DFT results

At the GGA-PBEsol level, a (11-20) slab of PbSi5 in P3m1 (thickness t = 4.0 Å) shows a work function of 4.48 eV.

At the GGA-PBEsol level, a neutral Zr monovacancy (site 3 of 3) in Zr4CN3 in P4/mmm (biaxially strained by +2.4% in the (001) plane, cell of 32 atoms) shows a density of states within about 0.4 eV of the Fermi level of 0.265 states/eV per atom.

According to rev-vdW-DF2, Ge2SSe in P21/m has a volume of 22.2 Å³ per atom.

According to GGA-PBEsol, a neutral N monovacancy (site 5 of 8) in ordered Ge0.5Si2.5N4 in Pm (28-atom supercell, elemental reference states) has a formation energy of 5.61 eV.

At the r2SCAN+D3(BJ) level, a 2D form of tetragonal CuI (3 layers thick) shows a hole mass (harmonic mean over directions) of 0.580 m_e.

At the DFT-LDA level, In2GaAsP2 in Cc (remark: doubtful: it includes the strain energy of another functional's geometry) shows a formation energy of -0.25 eV per atom.

At the revPBE level, a neutral C monovacancy in La3InC in Pm-3m (40-atom supercell, elemental reference states) (remark: doubtful: it includes the strain energy of another functional's geometry) shows a formation energy of 0.15 eV.

At the r2SCAN+D3(BJ) level, HfNbTe4 in P2/m shows a volume of 28.3 Å³ per atom.

At the r²SCAN level, Bi substituting for Sb in Mg6GaSb in Pmm2 (1 in 4) shows a density of states within about 0.4 eV of the Fermi level of 0.405 states/eV per atom.

At the SevenNet-l3i5 (machine-learned potential) level, a (110) slab of griceite (LiF) (thickness t = 10.1 Å) shows a surface energy of 0.75 J/m². Experiment gives LiF (Fm-3m) a surface energy of 0.34 J/m² (single crystal).

At the MACE-MPA-0 (machine-learned potential) level, a (11-20) slab of WMo2C3 in P-6m2 (thickness t = 5.8 Å) shows a surface energy of 3.39 J/m².

According to r²SCAN, Sc3TaO7 in C222_1 has a volume of 11.7 Å³ per atom.

According to GGA-PBE, ordered BaSe1.5S0.5 in P1 has a volume of 33.0 Å³ per atom.

At the PBE0 level, ordered LiBr0.5Cl0.5 in P4/mmm (remark: doubtful: it includes the strain energy of another functional's geometry) shows an energy of mixing from LiCl and LiBr in the Fm-3m structure of 15.28 meV/atom.

At the GGA-PBEsol level, matlockite-type PbFBr shows a lattice constant a of 4.142 Å and a lattice constant c of 7.548 Å. As measured, PbFBr (P4/nmm) has a = 4.18, c = 7.59 Å.

According to GGA-PBE, a (11-20) slab of rhombohedral CsGeCl3 in R3m (thickness t = 11.6 Å) has an electron affinity of 2.99 eV.

According to r²SCAN, Mg substituting for Ti in TiSi in Cmmm (1 in 16) has a lattice constant a of 3.693 Å, a lattice constant b of 4.105 Å, a lattice constant c of 3.819 Å, a mean distance from the doped site to its 12 nearest neighbours of 2.766 Å and a change in volume per atom of 0.343 %.

According to r²SCAN, a (11-20) slab of GaAl2N3 in P-3m1 (thickness t = 7.3 Å) has an electron affinity of 4.18 eV.

At the TPSS level, a (110) slab of Na2PtH6 in Fm-3m (thickness t = 5.1 Å) (remark: doubtful: it includes the strain energy of another functional's geometry) shows a surface energy of 0.23 J/m².

According to vdW-DF-C09, neutral F in an interstitial position in ordered Ge0.5Si0.5O2 in C222_1 (24-atom supercell, elemental reference states) (remark: doubtful: it includes the strain energy of another functional's geometry) has a formation energy of 0.00 eV.

At the MACE-MPA-0 (machine-learned potential) level, a neutral Ge vacancy in HfZn2Ge in P4/mmm (32-atom cell, from the pure elements) shows a formation energy of 1.62 eV.

At the GGA-PBE level, PtNiGeSi in Pmn2_1 shows a volume of 14.7 Å³ per atom.

According to PBE+D3, a (11-20) slab of ordered ZnSe0.5Te0.5 in P3m1 (thickness t = 8.3 Å) (remark: doubtful: it includes the strain energy of another functional's geometry) has a surface energy of 0.38 J/m².

At the GGA-PBE level, Ni3IrSi4 in Pm shows a density of states within about 0.4 eV of the Fermi level of 0.298 states/eV per atom.

According to revPBE+D3(BJ), I-site Te in LiI in P6_3mc (1 out of 18) has a net spin moment of the cell of 1 μB and a largest spin moment on one atom of 0.903 μB.

At the rev-vdW-DF2 level, GeSb2Se4 in R3m shows a calculated smallest direct gap of 0.352 eV.

According to revPBE, Ba substituting for Ca in CaMnF4 in I4/mcm (1 in 4) has a net spin moment of the cell of 20 μB and a largest spin moment on one atom of 4.669 μB.

At the HSE level, a (010) slab of Hg2ZnTe3 in Imm2 (thickness t = 20.0 Å) shows a calculated smallest direct gap of 1.080 eV.

According to GGA-PBEsol, B substituting for C (site 4 of 6) in MoSiC2 in P3m1 (1 in 24) has a lattice constant a of 3.091 Å, a lattice constant c of 16.70 Å, a mean distance from the doped site to its 4 nearest neighbours of 2.098 Å and a change in volume per atom of 0.420 %.

According to PET-OMat-S (machine-learned potential), the (110) surface of Mn3Si in Fm-3m (7.9 Å film) has a surface energy of 2.29 J/m².

At the HSEsol level, the (11-20) surface of Al2PAs in P3m1 (6.0 Å film) shows an ionization potential of 6.06 eV.

At the r²SCAN level, diamond (C) shows a lattice constant a of 3.563 Å, a density of 3.527 g/cm³, a mean distance to the nearest neighbour of 1.543 Å and a mean distance from C to its 4 nearest neighbours of 1.543 Å. In the lab, it shows a = 3.56 Å (diamond, 298 K) and a density of 3.5 g/cm³ (diamond (bort)).